PdIrTi4 (P4/mmm) was studied in r2SCAN (remark: without LO-TO splitting), where its maximum zone-center phonon frequency (no LO-TO splitting) equals 337 1/cm.
ordered InP0.5As0.25Sb0.25 (P3m1) (-3% (0001) biaxial strain) was studied in vdW-DF2 (remark: without LO-TO splitting), where its maximum zone-center phonon frequency (no LO-TO splitting) equals 279 1/cm.
Within BLYP, C40 CrSi2 (P6_222) (-1% (0001) biaxial strain) (remark: without LO-TO splitting) is found to have a maximum zone-center phonon frequency (no LO-TO splitting) of 428 1/cm. Experimentally, CrSi2 (P6222) has a highest zone-centre phonon of 456 cm⁻¹ (the highest Raman-active mode, at 295 K, by Raman spectroscopy, on a single crystal).
AgMg2Sb (Fm-3m) was studied in r2SCAN (remark: without LO-TO splitting), where its maximum zone-center phonon frequency (no LO-TO splitting) equals 189 1/cm.
Sc2Ru2Al (Immm) (+1.6% biaxial strain in the (001) plane) was studied in PBEsol (remark: without LO-TO splitting), where its maximum zone-center phonon frequency (no LO-TO splitting) equals 350 1/cm.
Within r2SCAN+rVV10, TlHSe (Pm) (remark: without LO-TO splitting) is found to have a maximum zone-center phonon frequency (no LO-TO splitting) of 2313 1/cm.
Within r2SCAN, CuTa3 (P4/mmm) (remark: without LO-TO splitting) is found to have a maximum zone-center phonon frequency (no LO-TO splitting) of 181 1/cm.
CuYTe2O8 (P-1) was studied in PBEsol (remark: without LO-TO splitting), where its maximum zone-center phonon frequency (no LO-TO splitting) equals 685 1/cm.
Within r2SCAN+D3(BJ), Ge2Sn3S4Se6 (P3m1) (remark: without LO-TO splitting) is found to have a maximum zone-center phonon frequency (no LO-TO splitting) of 353 1/cm.
LaNiO3 (Imma) (+0.75% shear strain between [010] and [001]) was studied in PET-MAD-S 1.6 (machine-learned potential) (remark: without LO-TO splitting), where its maximum zone-center phonon frequency (no LO-TO splitting) equals 597 1/cm.
Cu4Ni (I4/m) (using the PdCu4 cell parameters) was studied in PET-OMat-S (machine-learned potential) (remark: without LO-TO splitting), where its maximum zone-center phonon frequency (no LO-TO splitting) equals 196 1/cm.
Pb2Zr (Cmcm) was studied in MACE-MPA-0 (machine-learned potential) (remark: without LO-TO splitting), where its maximum zone-center phonon frequency (no LO-TO splitting) equals 135 1/cm.
cubic RbMgCl3 was studied in PBEsol (remark: without LO-TO splitting), where its maximum zone-center phonon frequency (no LO-TO splitting) equals 277 1/cm.
Within LC-ωPBE, Sc3Y2N5 (C2/m) (remark: without LO-TO splitting) is found to have a maximum zone-center phonon frequency (no LO-TO splitting) of 651 1/cm.
Al6P2AsSb3 (P3m1) (-1.5% (11-20) biaxial strain) was studied in PBEsol (remark: without LO-TO splitting), where its maximum zone-center phonon frequency (no LO-TO splitting) equals 434 1/cm.
Within HSE06, CuRh2Nb (P4/mmm) (remark: without LO-TO splitting) is found to have a maximum zone-center phonon frequency (no LO-TO splitting) of 235 1/cm.
Within r2SCAN, ordered In0.25Ga0.5Al0.25Sb (I-4) (ε_[110] = +3%, uniaxial) (remark: without LO-TO splitting) is found to have a maximum zone-center phonon frequency (no LO-TO splitting) of 297 1/cm.
Within LDA, BNbO4 (F-43m) (remark: without LO-TO splitting) is found to have a maximum zone-center phonon frequency (no LO-TO splitting) of 1139 1/cm.
TaRbF3 (Pm-3m) (-2.25% (001) biaxial strain) was studied in HSE06 (remark: without LO-TO splitting), where its maximum zone-center phonon frequency (no LO-TO splitting) equals 485 1/cm.
Within r2SCAN, ordered Au2AgZn0.5Cd0.5 (I4/mmm) (ε_[110] = +2%, uniaxial) (remark: without LO-TO splitting) is found to have a maximum zone-center phonon frequency (no LO-TO splitting) of 157 1/cm.
Cs2TeO4 (I-42m) (on the lattice of Rb2TeO4) was studied in LDA (remark: without LO-TO splitting), where its maximum zone-center phonon frequency (no LO-TO splitting) equals 808 1/cm.
Within r2SCAN, ordered Mg0.125Zn0.875O (P3m1) (+1.5% (0001) biaxial strain) (remark: without LO-TO splitting) is found to have a maximum zone-center phonon frequency (no LO-TO splitting) of 543 1/cm.
Within SevenNet-0 (machine-learned potential), ordered TiPtNiIn0.5Al0.5 (P-4m2) (ε_[001] = -0.5%, uniaxial) (remark: without LO-TO splitting) is found to have a maximum zone-center phonon frequency (no LO-TO splitting) of 285 1/cm.
Within AM05, AuRb2As (Cmcm) (remark: without LO-TO splitting) is found to have a maximum zone-center phonon frequency (no LO-TO splitting) of 206 1/cm.